compound & space group & case & method & calculated smallest direct gap [eV] & expt. \\
\hline
Ga4PAs2Sb & Pmm2 & - & hybrid DFT (HSE06) & 1.110 & - \\
trigonal Se & P3121 & -0.8% biaxial strain in the (11-20) plane & HSE06+D3(BJ) & 1.867 & unstrained Se (P3221): smallest direct gap = 1.95 eV (at an unstated temperature) \\